First-principles data

Formula & Space group & System & experiment & Theory & Remark & Result \\
\hline
Fe₂Co₅ & R3̄m, #166 & - & - & PBEsol+DMFT & - & largest long-lived d-shell local moment in the paramagnetic state 1.543 μB; maximum instantaneous local moment of a d shell 2.291 μB; quasi-particle mass in units of the bare band mass 2.594 \\
Ba₃Sn₂O₇ & Cmmm, #65 & - & - & r2SCAN & - & m_h* (harmonic average over directions) 1.292 m_0 \\
TeSe & Fm-3m & - & - & HSE06 & - & density of states within about 0.2 eV of the Fermi energy 0.453 states/eV per atom; mean magnitude of the group velocity on the Fermi surface 18.46 10⁵ m/s \\
Mn4Ru8SbAs3 & Pm-3m & -2.25% uniaxial strain along [001] & - & BEEF-vdW & - & volume per atom 14 Å^3/atom \\
SiO2 & P212121 & -1% biaxial strain in the (010) plane & SiO2 (amorphous): electron mass 0.5 m_e (film, tunnelling effective mass, thermally grown thin oxide, Fowler-Nordheim tunnelling) & r2SCAN & - & CBM effective mass 0.53 m_0 \\
Sr₃In₂O₅Te & P4/mmm, #123 & - & - & r2SCAN & - & elastic tensor component C33 100.8 GPa; elastic tensor component C44 31.76 GPa; Poisson's ratio (Hill) 0.309; longitudinal sound speed in the polycrystalline material 4.831 km/s; polycrystalline transverse sound velocity 2.540 km/s; Debye temperature Θ_D from the average sound velocity 321.4 K \\
Co₄PdAl₅ & P4/mmm, #123 & - & - & PET-OMat-S (machine-learned potential) & - & incompressibility 169 GPa \\
PbHg₃TeSe₃ & Cm, #8 & - & - & r2SCAN & doubtful: it includes the strain energy of another functional's geometry & formation enthalpy -0.3 eV per atom \\
Li₃NbSeTe₃ & R3m, #160 & - & - & r2SCAN & - & wavenumber of the lowest-lying optical phonon at the Brillouin zone centre (negative if imaginary) 35.41 cm⁻¹ \\
CrRh₂Pb & I4/mmm, #139 & +2% biaxial strain in the (001) plane & - & revTPSS & - & total magnetic moment per atom 0.0 μB/atom \\
Zr₄CoPt₃Ge₄ & Pm, #6 & - & - & r²SCAN-L & - & density of states within about 0.4 eV of the Fermi energy 0.523 states/eV per atom \\
Zr₆Ge₂N & P3̄1m, #162 & -2% biaxial strain in the (11-20) plane & - & HSE06 & - & volume per atom 20 Å^3/atom \\
LaPt₄In & Cmmm, #65 & - & - & WC & - & density of states within about 0.2 eV of the Fermi energy 0.398 states/eV per atom \\
Ru3Co3Ni & I4mm & - & - & MACE-MPA-0 (machine-learned potential) & - & wavenumber of the lowest-lying optical phonon at the Brillouin zone centre (negative if imaginary) 82.34 cm⁻¹ \\
FeCl₂ & R3̄m, #166 & - & ordered moment 4.4 μB (hexagonal, for Fe, neutron diffraction) & r²SCAN+rVV10 & - & density of states within about 0.2 eV of the Fermi energy 0.698 states/eV per atom; mean magnitude of the group velocity on the Fermi surface 1.662 10⁵ m/s; spin polarisation near the Fermi level -100 %; maximum local spin moment 3.608 μB \\
WMoAs₂Br₂ & P3m1, #156 & -2% biaxial strain in the (0001) plane & - & TASK & - & theoretical bandgap 0.8 eV \\
C₁₄H₈S₂ & P2₁/c, #14 & at 4 GPa & - & HSE06+D3 & - & maximum first-shell bond length around sulfur 1.709 Å; relative change in volume ΔV/V_0 -18.23 % \\
C₄H₁₂Br₄FeAs & F4̄3m, #216 & +4.5% shear strain between [001] and [110] & - & revPBE0 & - & maximum local spin moment 3.959 μB \\
NbF₄ & I4/mmm, #139 & +1% biaxial strain in the (001) plane & - & r²SCAN+D3(BJ) & - & strain energy 2.691 meV/atom; mean in-plane stress σ_∥ (positive = tensile) 3.221 GPa \\
MnP-type PdSi & Pnma, #62 & - & volume 14.51 Å³/atom (diffraction) & rev-vdW-DF2 & - & volume per atom 15 Å^3/atom \\
HfTiAg & P4/nmm, #129 & - & - & r2SCAN & - & volume per atom 19 Å^3/atom \\
FeGa₃ & P4₂/mnm, #136 & - & a = 6.267, c = 6.56 Å (tetragonal, powder XRD) & HSE06 & - & lattice parameter a 6.190 Å; lattice parameter c 6.460 Å; density 7.112 g/cc; ⟨d_NN⟩ 2.354 Å; shortest Fe nearest-neighbour distance 2.337 Å; maximum first-shell bond length around iron 2.739 Å \\
MgAuZn2Ge & I4mm & - & - & r2SCAN & - & density of states within about 0.2 eV of the Fermi energy 0.298 states/eV per atom \\
ε-Ag₃Sn & - & +3% shear strain between [010] and [001] & - & PBEsol & - & density of states within about 0.2 eV of the Fermi energy 0.278 states/eV per atom; strain energy 1.446 meV/atom; shear stress 0.840 GPa \\
YRuPO & P4/nmm & -0.5% biaxial strain in the (001) plane & - & HSE06 & - & theoretical bandgap 0.0 eV \\
PbRuO₃ & P2₁/m, #11 & - & - & PBEsol & - & volume per atom 13 Å^3/atom \\
C₂H₄N₂S₂ & P2₁/c, #14 & at 4 GPa & - & r²SCAN+D4 & - & volume per atom 10 Å^3/atom \\
BiAsS4 & I-4 & - & - & PBEsol & - & CBM effective mass 0.57 m_0 \\
MgIr₂Si₂ & Pmmn, #59 & - & - & HSE06 & - & theoretical bandgap 0.0 eV \\
CoPtPdCu & F4̄3m, #216 & - & - & r²SCAN+rVV10 & - & volume per atom 13 Å^3/atom \\
Mg₅Ag₆In & Immm, #71 & - & - & MS0 & - & theoretical bandgap 0.0 eV \\
C₁₀H₁₀Au₂Cl₂N₂S₂ & P1̄, #2 & - & - & rVV10 & doubtful & CBM effective mass 4.07 m_0 \\